Simulation summary

Task: estimate the SevenNet-l3i5 (machine-learned potential) result for Mn2O6RbY (P-6m2).
Answer: V/N 13 A^3/atom

Task: estimate the PBE+D3(BJ) result for NaZn2 (P6/mmm).
Answer: V/N 18 A^3/atom

Q: What does PBE+D4 give for BiKP2Se6 (P21)?
A: The V/N is 27 A^3/atom.
Experimentally, BiKP2Se6 (P21) has a volume of 27.13 Å³/atom (diffraction).

Q: What does rev-vdW-DF2 give for Pb2SSe (P4/nmm)?
A: The harmonic mean of the directional hole effective masses is 0.129 m_0.

Task: estimate the mBJ result for zinc-blende AlP (F-43m).
Answer: computed band-gap energy 2.4 eV
In experiments on it, the band gap is 2.42 eV (298 K).

Task: estimate the PET-OMAD-S (machine-learned potential) result for SiSn (I-4m2).
Answer: E_f 0.3 eV atom⁻¹

Q: What does optB88-vdW give for NaMgPt4 (P-6)?
A: The DOS near EF (about ±0.2 eV) is 0.492 states/eV per atom.

Q: What does DFT-PBE give for RuNi3Si4 (Pm) (-0.5% biaxial strain in the (001) plane)?
A: The DOS near EF (about ±0.2 eV) is 0.227 states/eV per atom, the strain energy per atom is 0.604 meV per atom and the ⟨σ∥⟩ (tension positive) is -1.565 GPa.

Q: What does DFT (r2SCAN) give for cubic GaSe8V4?
A: The E_f is -0.9 eV atom⁻¹.

Task: estimate the DFT-PBEsol result for As2Ga2ScTa (F222) (+1.5% biaxial strain in the (100) plane).
Answer: lattice parameter along the a axis 5.040 Å, unit-cell edge length b 8.885 Å, unit cell dimension c 9.100 Å, D_calc 8.398 g/cm3, mean distance to the closest neighbouring atom 2.694 Å and shortest Ta–neighbor distance in the first coordination shell 2.725 Å

Q: What does DFT-PBEsol give for NbSi4VZr2 (Pmm2)?
A: The DOS near EF (about ±0.2 eV) is 0.650 states/eV per atom.

Task: estimate the GLLB-SC result for Li2O4PbTi (I-4m2).
Answer: computed Eg^dir 2.489 eV